Simulation summary

Cs2KCuF6 (Fm-3m), O dopant on a F site, 1 in 24 by DFT (PBEsol) (remark: doubtful) -> calculated largest E_g near the Fermi energy 0.468 eV
Al6AsP5 (Cm), Si substituting for P (site 2 of 3), 1 in 15 by DFT (LDA) -> calculated largest E_g near the Fermi energy 1.152 eV, calculated HOMO-LUMO energy gap ΔE_HL 0.000 eV
InGa3P3As (Pm) by evGW0@PBEsol -> calculated largest E_g near the Fermi energy 1.564 eV, calculated HOMO-LUMO energy gap ΔE_HL 1.564 eV
RbKNaSb (F-43m), Sn substituting for Sb, 1 in 8 by ωB97X (remark: doubtful) -> calculated largest E_g near the Fermi energy 4.635 eV, calculated HOMO-LUMO energy gap ΔE_HL 4.635 eV
K5AuI4 (I4/mmm), neutral vacant K site (next to 6 I), 30-atom cell by DFT (r2SCAN) -> calculated largest E_g near the Fermi energy 3.322 eV, calculated HOMO-LUMO energy gap ΔE_HL 0.000 eV
KCuSe (P63/mmc), neutral vacant Se site, 24-atom cell by hybrid DFT (HSE06) -> calculated largest E_g near the Fermi energy 0.627 eV, calculated HOMO-LUMO energy gap ΔE_HL 0.627 eV
KYGeS4 (P21), neutral vacant S site (site 1 of 4), 28-atom cell by DFT (PBEsol) -> calculated largest E_g near the Fermi energy 1.995 eV, calculated HOMO-LUMO energy gap ΔE_HL 1.995 eV; vs measured: undoped KYGeS4 (P21): band gap 3.15 eV
Co3Se4O10Cl2 (C2/m), neutral vacant O site (site 2 of 3), 38-atom cell by PBE0 -> calculated largest E_g near the Fermi energy 3.404 eV, calculated HOMO-LUMO energy gap ΔE_HL 3.404 eV, net spin magnetization integrated over the cell 18 μB, maximum spin magnetic moment on a single atom 2.697 μB